Calculated properties

Compound & Symmetry & Method & Average volume per atom [Å³/atom] & experiment \\
\hline
rhombohedral SnGeTe$_{2}$ & R3m & r2SCAN & 30 & - \\
hexagonal Be$_{4}$MoN$_{4}$ & P6$_{3}$mc & r2SCAN & 8 & - \\
orthorhombic Nb$_{5}$Te & Cmmm & r2SCAN & 18 & - \\
tetragonal K$_{2}$Cu$_{6}$P$_{5}$ & I4/mmm & r2SCAN & 18 & - \\
monoclinic TaNbIr$_{5}$Zn$_{2}$ & C2/m & r2SCAN & 15 & - \\
Sc8Al5N4 & P63/m & r2SCAN & 16 & - \\
cubic Mg$_{2}$Sn$_{3}$Se$_{8}$ & P2$_{1}$3 & r²SCAN+rVV10 & 26 & - \\
tetragonal Sc$_{3}$VO & P4/mmm & r2SCAN & 18 & - \\
Sc4Zr3O12 & R3 & HSE06 & 13 & - \\
eta-carbide-type Ti$_{4}$Ir$_{2}$O & - & r2SCAN & 14 & - \\
cubic Sc$_{3}$HfC$_{3}$ & I4$_{1}$32 & r²SCAN+rVV10 & 15 & - \\
Zr4ON3 & Pm-3m & PBEsol & 12 & - \\
rhombohedral Na$_{3}$LaO$_{3}$ & R$\bar{3}$ & r²SCAN+rVV10 & 15 & - \\
orthorhombic NaY$_{3}$Si$_{4}$ & Pmmn & r2SCAN & 22 & - \\
rhombohedral Th$_{2}$CSb & R$\bar{3}$m & r²SCAN+rVV10 & 25 & - \\
tetragonal CaAu$_{4}$ZnIn & I$\bar{4}$m2 & r2SCAN & 19 & - \\
rhombohedral BeGeO$_{3}$ & R$\bar{3}$c & HSE06 & 8 & - \\
orthorhombic SrGdO$_{2}$F & Pnma & r2SCAN & 16 & - \\
monoclinic RbY$_{3}$Zr$_{2}$O$_{9}$ & P2$_{1}$/m & PBEsol & 14 & - \\
trigonal Mg$_{13}$Cu$_{15}$Be$_{5}$ & P3m1 & r2SCAN & 14 & - \\
Y4O3N2 & Cmcm & r2SCAN & 14 & - \\
triclinic ZrMo$_{3}$Co$_{3}$NiSi$_{4}$ & P1 & r2SCAN & 13 & - \\
tetragonal CsTi$_{2}$Ir$_{8}$Sb$_{2}$ & P4/mmm & r2SCAN & 19 & - \\
monoclinic Sn$_{2}$Ta$_{2}$O$_{7}$ & C2/c & r²SCAN+rVV10 & 14 & Sn2Ta2O7 (Fd-3m): volume 13.04 Å³/atom (diffraction) \\
Ni2CuGaAl2 & P-3m1 & r2SCAN & 12 & - \\
trigonal Pt$_{2}$Ga$_{2}$Si & P$\bar{3}$m1 & r2SCAN & 16 & - \\
yttrium hafnate pyrochlore & - & HSE06 & 13 & - \\
triclinic Ca$_{2}$Be$_{19}$N$_{14}$ & P1 & r²SCANh & 7 & - \\
hexagonal W$_{6}$Re$_{2}$AuC$_{7}$ & P$\bar{6}$m2 & r2SCAN & 11 & - \\
monoclinic Ti$_{3}$VO$_{6}$ & Cc & r2SCAN & 10 & - \\
tetragonal Li$_{4}$RhH$_{5}$ & I4/m & r2SCAN & 8 & Li4RhH5 (Cmcm): volume 7.78 Å³/atom (diffraction) \\
trigonal CaInSn$_{2}$N$_{2}$ & P$\bar{3}$m1 & r²SCAN+rVV10 & 18 & - \\